DFT results

HISS predicts that Sr2AuCuP2 (P-6m2) (remark: doubtful) has a calculated band gap of 0.5 eV. HISS+SOC predicts that Sc4SiSe2S (Cmmm) has a calculated band gap of 0.0 eV. AM05 gives stannite-type Cu2HgSnS4 (-3% [100] uniaxial strain) a calculated band gap of 0.0 eV. Measurements on unstrained Cu2HgSnS4 (I-42m) find a band gap of 0.83 eV (powder, UV/Vis/NIR diffuse reflectance). evGW0@r2SCAN predicts that 3C-AlN (pressurized to 6 GPa) has a calculated band gap of 5.3 eV. As measured, AlN (zincblende, F-43m) at ambient pressure has a band gap of 5.34 eV. HSE06@PBE gives a freestanding sheet of ZnBr2 a calculated band gap of 4.7 eV. GFN1-xTB (tight binding) predicts that graphite (C) (P6_3/mmc) ([11-20], [0001] shear strain component = +3%) has a calculated band gap of 0.0 eV. In experiments on unstrained C (graphite, P63/mmc), the band gap is 0.0 eV (0 K). DFT (r2SCAN) gives Ni5Ag3 (Pmm2) a calculated band gap of 0.0 eV. r2SCAN+D3(BJ) predicts that TiSe5 (Cmcm) has a calculated band gap of 0.0 eV.